DFT results

Calculations on ordered Hf<sub>0.5</sub>Ti<sub>0.5</sub>O<sub>2</sub> in C2/m with PET-OMAD-S (machine-learned potential) yield a volume of 13 A^3/atom.
With PBE, we obtain for the (001) surface of SnGeO4 in P-421m (12.2 Å film) (remark: doubtful: the gap is so narrow that the bands may be crossed or inverted) a computed smallest direct gap of 0.110 eV.
With LDA, we obtain for a neutral Hg vacancy (V<sub>Hg</sub>) in HgP<sub>4</sub> in P2<sub>1</sub>/c (40-atom cell, P-rich) (remark: doubtful: it includes the strain energy of another functional's geometry) a ΔE<sub>f</sub> of 1.9 eV.
Calculations on Ag<sub>2</sub>GeS<sub>3</sub> (100) in Cmc2<sub>1</sub> (11.7 Å film) with PBEsol yield a mean distance to the closest neighbouring atom of 2.291 Å, a height difference between the highest and lowest nuclei in the film of 9.642 Å and a closest atom–atom distance of 2.176 Å.
With HSE06, we obtain for 4H-silicon carbide (10-10) (10.7 Å film, hydrogen-capped) a conduction band minimum below the vacuum level of 2.1 eV.
Calculations on W<sub>2</sub>NbHfC<sub>3</sub> (11-20) in R3m (4.7 Å film) with PBE yield a density of states within about 0.2 eV of the Fermi energy of 0.578 states/eV per atom.
With PBE, we obtain for a neutral Zn vacancy (V<sub>Zn</sub>) in defect chalcopyrite zinc aluminum selenide (35-atom cell, from the pure elements) a ΔE<sub>f</sub> of 3.3 eV.
With r2SCAN, we obtain for TaZr<sub>2</sub>C<sub>3</sub> (10-10) in P-3m1 (11.2 Å film) a mean distance to the closest neighbouring atom of 2.191 Å, a height difference between the highest and lowest nuclei in the film of 10.05 Å and a closest atom–atom distance of 2.058 Å.
With r2SCAN, we obtain for a (001) slab of zinc metastannate (ZnSnO<sub>3</sub>) in C2/m (5.9 Å film) an ionization energy of 7.9 eV.
Calculations on CuPt-ordered GaInAs2 in R3m with r2SCAN (remark: doubtful: the gap is so narrow that the bands may be crossed or inverted) yield a computed smallest direct gap of 0.106 eV. Measurements on Ga0.5In0.5As (alloy, F-43m) find a band gap of 0.81 eV.
With MACE-MPA-0+D3(BJ) (machine-learned potential), we obtain for Ga4TeSeS2 in Cm a ΔE<sub>f</sub> of -0.6 eV atom⁻¹.
With revPBE, we obtain for a (110) slab of orthorhombic tridymite (silica) in C222<sub>1</sub> (13.2 Å film) a computed smallest direct gap of 1.686 eV. In the lab, bulk SiO2 (P42/mnm) shows an optical gap of 8.75 eV (single crystal, 290 K, optical absorption threshold).
With r2SCAN, we obtain for an Al substitutional on Mg (Al<sub>Mg</sub>) (site 1 of 2) in Mg<sub>2</sub>GeSiN<sub>4</sub> in P2<sub>1</sub> (1 in 8) a lattice parameter along the a axis of 5.404 Å, a unit-cell parameter b of 5.067 Å, a length of lattice vector c of 6.532 Å, an average nearest-neighbor distance at the 4-coordinate dopant site of 1.919 Å and a relative change in volume per atom of 0.266 %.
With WC, we obtain for Zr substituting for Hf in HfMoN2 in P-6m2 (25% Zr) a density of states within about 0.4 eV of the Fermi energy of 0.293 states/eV per atom.
Calculations on GeSnSSe (11-20) in R3m (4.0 Å film) with HSE06@PBE yield a computed smallest direct gap of 2.094 eV.
With PBE+D3(BJ), we obtain for AlGa<sub>2</sub>As<sub>3</sub> (100) in Imm2 (8.1 Å film) (remark: doubtful: it includes the strain energy of another functional's geometry) an E<sub>surf</sub> of 0.9 J/m².
With r2SCAN, we obtain for InRbTe<sub>2</sub> (101) in I4/mcm (8.5 Å film) an E<sub>surf</sub> of 0.3 J/m².
Calculations on γ-InSe in R3m with PBE+D3(BJ) yield a volume of 29 A^3/atom.
With PBEsol, we obtain for a neutral C vacancy in Zr3CN in R32 (30-atom cell) a density of states within about 0.4 eV of the Fermi energy of 0.614 states/eV per atom.
With optB88-vdW, we obtain for ordered NiGe<sub>0.5</sub>Si<sub>0.5</sub> (100) in Pmn2<sub>1</sub> (10.2 Å film) an E<sub>surf</sub> of 1.8 J/m².
Calculations on anatase hafnium oxide (001) (7.9 Å film) with PBE yield a computed smallest direct gap of 3.764 eV. In the lab, bulk HfO2 (monoclinic, P21/c) shows a smallest direct gap of 5.61 eV (powder, 300 K, diffuse reflectance).
Calculations on a 2D sheet of Sn<sub>3</sub>S<sub>2</sub> in P2<sub>1</sub>/m (1 layer) with rev-vdW-DF2 yield a ΔE<sub>f</sub> of -0.2 eV atom⁻¹.
With rVV10, we obtain for TiHfGe<sub>2</sub>Te<sub>8</sub> in Cm a lattice parameter along the a axis of 16.18 Å, a unit-cell parameter b of 4.018 Å and a length of lattice vector c of 11.10 Å.
Calculations on a neutral Cd vacancy (V<sub>Cd</sub>) (site 2 of 5) in ordered CdS<sub>0.2</sub>Te<sub>0.8</sub> in Cm (30-atom cell) with PBE (remark: doubtful) yield a total spin moment per cell of 0.388 μ_B and a maximum local spin moment of 0.028 μ_B.
Calculations on NiIrGeSi in Pmm2 with r2SCAN yield a ΔE<sub>f</sub> of -0.3 eV atom⁻¹.
With PBEsol, we obtain for NbTiN<sub>2</sub> (11-20) in P-6m2 (8.7 Å film) a density of states within about 0.2 eV of the Fermi energy of 0.661 states/eV per atom.
With HSEsol, we obtain for BiSb<sub>3</sub>Se<sub>3</sub>Te<sub>3</sub> in Cm (remark: doubtful: the step to a band edge, which was taken from another method's bands, may not hold here) a computed smallest direct gap of 0.194 eV.
With LAK, we obtain for a Sb substitutional on S (Sb<sub>S</sub>) (next to 3 Mo) in MoTiS<sub>2</sub>Te<sub>2</sub> in P3m1 (1 in 8) a density of states within about 0.4 eV of the Fermi energy of 0.425 states/eV per atom.
With AM05, we obtain for Ag substituting for Au in TiAu4 in C2/m (1 in 24) (remark: doubtful: it includes the strain energy of another functional's geometry) a ΔE<sub>sub</sub> of 0.2 eV.
Calculations on a neutral O vacancy (V<sub>O</sub>) (next to 3 Cd and 1 Zn) in Zn<sub>2</sub>CdO<sub>3</sub> in P6<sub>3</sub>mc (48-atom cell, from the pure elements) with PBE+rVV10L (remark: doubtful: it includes the strain energy of another functional's geometry) yield a ΔE<sub>f</sub> of 1.8 eV.
With r2SCAN, we obtain for B1 aluminum nitride (001) (14.2 Å film) an E<sub>surf</sub> of 1.6 J/m².
With PBEsol, we obtain for the (10-10) surface of AcN in P63mc (7.3 Å film) an ionization energy of 2.1 eV.